Computed values

monoclinic NiAl4 (C2/m, #12), under 5 GPa by LDA => lattice constant a 9.044 Å, lattice constant b 2.721 Å, lattice constant c 6.530 Å, density 4.080 g/cm³, mean distance to the nearest neighbour 2.495 Å, shortest distance from Ni to its first shell of neighbours 2.475 Å
tetragonal MnFeAl2 (P4/mmm, #123), uniaxial strain ε = -0.5% along [100] by PBEsol => volume 12.1 Å³/atom
Mg3Zn5O8 (P3m1), +2% uniaxial strain along [1-100] by PBEsol => hole mass (harmonic mean over directions) 0.767 m_e, energy relative to the unstrained cell 1.729 meV/atom, uniaxial stress, positive in tension 2.432 GPa
orthorhombic CaMgCo2Al8 (Cmmm, #65) by LDA => volume 16.9 Å³/atom
rock-salt AgF (Fm-3m, #225), -0.5% equibiaxial strain in (110) by AM05 => mean Fermi velocity 2.105 10⁵ m/s, energy relative to the unstrained cell -0.122 meV/atom, mean in-plane stress, positive in tension 0.142 GPa
InCuO (Cmme) by MACE-MPA-0 (machine-learned potential) => lowest optical phonon at the zone centre (negative if imaginary) -37.11 cm⁻¹
orthorhombic NbWMo2Ge8 (Pmmm, #47), +2% strain along [100], no Poisson relaxation by r2SCAN => density of states within about 0.4 eV of the Fermi level 0.262 states/eV per atom
monoclinic In4PAs2Sb (Pm, #6), +1.5% (001) biaxial strain, out-of-plane dimension fixed by MACE-MPA-0 (machine-learned potential) => energy relative to the unstrained cell 4.927 meV/atom, mean in-plane stress, positive in tension 1.672 GPa
monoclinic WMo3S3Te5 (Pm, #6), +0.8% equibiaxial strain in (001) by r2SCAN => hole mass (harmonic mean over directions) 1.500 m_e
hexagonal ReSTe (P-6m2, #187) by rev-vdW-DF2 (remark: doubtful: it includes the strain energy of another functional's geometry) => energy of formation 0.01 eV/atom
cubic OsO3 (Pm-3m, #221) by PBEsol => elastic constant C44 66.82 GPa, Poisson's ratio (Hill average) 0.288, longitudinal speed of sound in a polycrystal 7.425 km/s, transverse speed of sound in a polycrystal 4.052 km/s, elastic Debye temperature 570.1 K
orthorhombic CuCdSn2O4 (Amm2, #38) by PBE => energy of formation -0.88 eV/atom
rhombohedral AgCuPdSn (R3m, #160) by PBEsol => volume 15.9 Å³/atom
B2 RuAl (Pm-3m, #221), uniaxial strain ε = +1.2% along [110] by r2SCAN => density of states within about 0.2 eV of the Fermi level 0.751 states/eV per atom, mean Fermi velocity 5.808 10⁵ m/s, energy relative to the unstrained cell 1.827 meV/atom, uniaxial stress, positive in tension 3.676 GPa
hexagonal NbCo6Ge3Si3 (P6mm, #183) by rSCAN => density of states within about 0.4 eV of the Fermi level 0.546 states/eV per atom
Ti4Pt3CoSi8 (Pm) by PBE => density of states within about 0.4 eV of the Fermi level 0.627 states/eV per atom
rhombohedral InAl2BP4 (R3m, #160) by GFN1-xTB (tight binding) => lowest optical phonon at the zone centre (negative if imaginary) 38.78 cm⁻¹
rhombohedral Li2TaNbO6 (R3, #146), -0.75% equibiaxial strain in (11-20) by PBEsol => hole mass (harmonic mean over directions) 2.173 m_e, energy relative to the unstrained cell 1.166 meV/atom, mean in-plane stress, positive in tension -2.119 GPa
trigonal MoSiC2 (P3m1, #156) by PET-MAD-S 1.6 (machine-learned potential) => lowest optical phonon at the zone centre (negative if imaginary) 55.60 cm⁻¹
cubic LiMn2O4 (Fd-3m, #227) by PBEsol => density 4.598 g/cm³, mean distance to the nearest neighbour 1.917 Å, lattice constant a 8.054 Å, mean distance from the Mn site to its 6 nearest neighbours 1.917 Å; vs expt.: density 4.1 g/cm³ (spinel), a = 8.224 Å (powder XRD)
hexagonal MoSSe (P-6m2, #187), uniaxial strain ε = -2.4% along [1-100] by PBE+D3(BJ) => volume 18.2 Å³/atom
ZrNb2MoN4 (P2/m), +1.6% uniaxial strain along [010] by PBEsol => lattice constant a 5.028 Å, lattice constant b 2.976 Å, lattice constant c 5.783 Å, density 8.232 g/cm³, mean distance to the nearest neighbour 2.202 Å, shortest distance from N to its first shell of neighbours 2.173 Å
tetragonal CrHfN2 (P4/mmm, #123) by PET-OMat-S (machine-learned potential) (remark: without LO-TO splitting) => top optical phonon 515 cm-1
monoclinic Ir3Ni5Ge2Si6 (Pm, #6), +1% equibiaxial strain in (001) by PBE => longest distance from Ni to its first shell of neighbours 2.978 Å, strain normal to the (001) plane -1.086 %